DFT results

Q: What does revPBE give for a two-dimensional (2D) nanosheet of WReTe4?
A: The electronic density of states near the Fermi level (within about 0.2 eV) is 0.334 states/eV per atom.

Task: estimate the PBEsol result for tetragonal AgCuSe (space group #129) (uniaxially strained by +0.5% along [110]) (remark: doubtful).
Answer: electronic density of states near the Fermi level (within about 0.2 eV) 0.099 states/eV per atom

Task: estimate the revTPSS result for trigonal Al2Cu (space group #164) (ε_biax = +3% in the (11-20) plane).
Answer: electronic density of states near the Fermi level (within about 0.2 eV) 0.254 states/eV per atom and Fermi velocity averaged over the Fermi surface 10.26 10⁵ m/s

Q: What does AM05 give for rhombohedral W2CoNiSi2 (space group #166)?
A: The electronic density of states near the Fermi level (within about 0.2 eV) is 0.637 states/eV per atom, the DOS spin polarization near E_F is 5.97 % and the largest local magnetic moment (spin contribution) is 0.730 Bohr magnetons.

Q: What does LDA give for rhombohedral Hg2AsI (space group #160)?
A: The electronic density of states near the Fermi level (within about 0.2 eV) is 0.096 states/eV per atom.

Q: What does PBEsol give for tetragonal Mn6AgNi (space group #123) (remark: doubtful)?
A: The electronic density of states near the Fermi level (within about 0.2 eV) is 1.170 states/eV per atom, the DOS spin polarization near E_F is 16.94 % and the largest local magnetic moment (spin contribution) is 1.700 Bohr magnetons.

Q: What does LDA (VWN) give for orthorhombic MoGa (space group #63)?
A: The electronic density of states near the Fermi level (within about 0.2 eV) is 0.809 states/eV per atom and the Fermi velocity averaged over the Fermi surface is 3.683 10⁵ m/s.

Q: What does LDA (VWN) give for Pd4Se (space group P-421c) (+0.5% biaxial strain in the (001) plane)?
A: The electronic density of states near the Fermi level (within about 0.2 eV) is 0.482 states/eV per atom.

Q: What does PBE give for Mg6Zn2CN (space group P4/mmm) (+1.6% biaxial strain in the (100) plane)?
A: The electronic density of states near the Fermi level (within about 0.2 eV) is 0.330 states/eV per atom, the strain-induced change in total energy is 3.076 meV atom⁻¹ and the mean in-plane normal stress in the tension-positive convention is 1.892 GPa.

Q: What does PBE give for tetragonal LaCo2B2 (space group #139)?
A: The electronic density of states near the Fermi level (within about 0.2 eV) is 0.440 states/eV per atom, the unscreened plasma energy averaged over polarisation directions is 3.788 eV, the Drude plasma frequency for light polarized in the basal plane is 3.480 eV, the unscreened plasma frequency along c is 4.338 eV, the (ρλ)_avg over directions is 14.34 10⁻¹⁶ Ω m² and the basal-plane resistivity scaling figure of merit (ρ_0λ) is 16.61 10⁻¹⁶ Ω m².

Task: estimate the r²SCAN+rVV10 result for a sheet of TaMoS4 (on the lattice of TaMoSe4).
Answer: electronic density of states near the Fermi level (within about 0.2 eV) 0.346 states/eV per atom

Experiment gives TiC (Fm-3m) a shear modulus of 182 GPa (cubic, polycrystal, 293 K, isotropic average from single-crystal data), a Young's modulus of 450 GPa (fibre), a C11 of 513 GPa (halite, single crystal), a C12 of 113 GPa and a C44 of 178 GPa (single crystal, 298 K).
Q: What does r2SCAN give for B1 TiC?
A: The electronic density of states near the Fermi level (within about 0.2 eV) is 0.129 states/eV per atom, the VRH shear modulus G is 192.2 GPa, the isotropic Young's modulus in the Voigt–Reuss–Hill (VRH) scheme is 464.0 GPa, the elastic stiffness constant C11 is 536.1 GPa, the elastic stiffness constant C12 is 128.3 GPa and the elastic stiffness constant C44 is 184.7 GPa.

Task: estimate the r2SCAN result for rhombohedral GeCSi6 (space group #146) (ε_biax = -3% in the (0001) plane).
Answer: electronic density of states near the Fermi level (within about 0.2 eV) 0.142 states/eV per atom and mean in-plane normal stress in the tension-positive convention -6.316 GPa

Task: estimate the PBEsol result for trigonal SiC (space group #156).
Answer: electronic density of states near the Fermi level (within about 0.2 eV) 0.174 states/eV per atom

Task: estimate the r2SCAN result for RhCo (space group R-3m) (+3% biaxial strain in the (0001) plane).
Answer: electronic density of states near the Fermi level (within about 0.2 eV) 0.933 states/eV per atom, Fermi velocity averaged over the Fermi surface 4.590 10⁵ m/s, DOS spin polarization near E_F -57.64 % and largest local magnetic moment (spin contribution) 2.189 Bohr magnetons

Q: What does PBE give for tetragonal Fe2Co3Ag3 (space group #99) (uniaxially strained by -1.2% along [100])?
A: The electronic density of states near the Fermi level (within about 0.2 eV) is 0.811 states/eV per atom, the largest local magnetic moment (spin contribution) is 2.927 Bohr magnetons, the strain-induced change in total energy is 0.634 meV atom⁻¹ and the σ_uniaxial (tensile > 0) is -0.973 GPa.